compound & space group & functional & mean atomic volume [Å^3/atom] & measured \\
\hline
Cr$_2$Mg$_3$O$_9$ & P2$_1$/m & DFT (r2SCAN) & 13.8 & - \\
Sr5Pt2CuAgSb4Cl2 & P2/m & r2SCAN+rVV10 & 27.0 & - \\
Cu$_3$Ga$_4$Se$_8$ & Pm & r2SCAN+rVV10 & 22.2 & - \\
Co$_2$HfMoSi$_2$ & P2$_1$/m & r2SCAN+rVV10 & 13.2 & - \\
Ba$_2$Cl$_2$H$_5$KLi$_2$ & I4/mmm & DFT (r2SCAN) & 18.3 & - \\
hafnium silicon selenide & P4/nmm & DFT (r2SCAN) & 19.2 & volume 18.27 Å³/atom (diffraction) \\
InMnPd$_2$ & Fm$\bar{3}$m & DFT (r2SCAN) & 16.2 & - \\
Ba5Ru2O9I2 & R-3m & r2SCAN+rVV10 & 21.6 & - \\
ordered Hf$_{0.2}$Ti$_{0.8}$O$_2$ & P4$_2$/mnm & DFT (r2SCAN) & 10.8 & - \\
beta-thallium triborate & - & DFT (r2SCAN) & 12.3 & volume 12.18 Å³/atom (diffraction) \\
B$_6$O$_{12}$W & R$\bar{3}$ & DFT (r2SCAN) & 14.1 & - \\
ordered Cd$_{0.25}$Zn$_{0.75}$Te & I$\bar{4}$2m & r2SCAN+rVV10 & 29.7 & - \\
ordered Sm$_2$Cd$_{0.5}$Zn$_{0.5}$PdO$_6$ & P$\bar{1}$ & DFT (r2SCAN) & 12.4 & - \\
ReO3-type aluminum trifluoride & - & DFT (r2SCAN) & 11.6 & AlF3 (R-3c): volume 10.90 Å³/atom (diffraction) \\
Co$_2$Ga$_4$GeZn & P4$_2$/m & r2SCAN+rVV10 & 15.0 & - \\
scandium oxyorthosilicate & P2$_1$/c & DFT (r2SCAN) & 11.1 & - \\